Calculated properties

| Crystal | Symmetry | Case | Method | Remark | Result | measured |
|---|---|---|---|---|---|---|
| GaIn6P7 | R3m | -2.4% biaxial strain in the (0001) plane | PBE0 | - | computed direct gap Eg,dir 2.091 eV | - |
| KLiAu2 | P4/mmm | at 2 GPa | PBEsol+D3(BJ) | - | DOS within ~0.2 eV of EF 0.239 states/eV per atom | - |
| BaCaMg₄As₄ | P2/m, No. 10 | under biaxial strain of -2.4% in the (001) plane, other dimensions fixed | DFT-PBEsol | - | mean distance to the closest neighbouring atom 2.717 Å; shortest Ba nearest-neighbour distance 3.166 Å; maximum distance from Ba to its first-shell neighbors 3.172 Å | - |
| Y₂MnAlO₆ | P4/mmm, No. 123 | - | DFT (LDA) | - | average volume per atom 9.8 Å3/atom | - |
| Zr₄CBi₄ | I4/mmm, No. 139 | - | DFT-PBEsol | - | average volume per atom 31.5 Å3/atom | - |
| PbGa₂O₄ | Ama2, No. 40 | - | DFT-PBE | - | computed direct gap Eg,dir 3.552 eV | - |
| PtNi3 | Cmmm | - | DFT-PBEsol | - | E_form -0.04 eV atom⁻¹ | - |
| Al | Fmmm, No. 69 | - | revPBE | - | computed electronic band gap 0.00 eV | Al (Fm-3m): band gap 0 eV (a metal, no gap) |
| KI | P6₃/mmc, No. 194 | - | MACE-MPA-0 (machine-learned potential) | - | average volume per atom 47.0 Å3/atom | KI (Fm-3m): volume 43.78 Å³/atom (diffraction) |
| Ti₃Si₃N₈ | Pm, No. 6 | - | DFT-PBE | - | orientationally averaged effective hole mass (harmonic average) 1.274 m_0 | - |
| rock-salt ZrC | - | - | DFT (r2SCAN) | - | average volume per atom 13.1 Å3/atom | volume 12.98 Å³/atom (298 K, diffraction) |
| Al₄Se₃S | P3m1, No. 156 | - | PET-OMat-S+D3(BJ) (machine-learned potential) | without LO-TO splitting | ω_max(Γ) 463 cm^-1 | - |
| Al₄GaN₅ | R3m, No. 160 | +1.6% isotropic strain within the (0001) plane | DFT-PBEsol | - | εzz (z normal to the (0001) plane) -0.607 % | - |
| SnSe₂ | - | sheet | PET-MAD-S 1.6 (machine-learned potential) | - | minimum optical phonon frequency ω_min at the Γ point (imaginary modes negative) 106.3 cm^-1 | - |
| WSiC2 | P3m1 | - | DFT-PBE | - | DOS within ~0.2 eV of EF 0.268 states/eV per atom; mean Fermi speed 4.617 10⁵ m/s | - |
| CoSi₂ | Cmce, No. 64 | - | PET-OMat-S (machine-learned potential) | - | E_form -0.42 eV atom⁻¹ | CoSi2 (Fm-3m): formation enthalpy -24.6 kcal/mol (298 K) |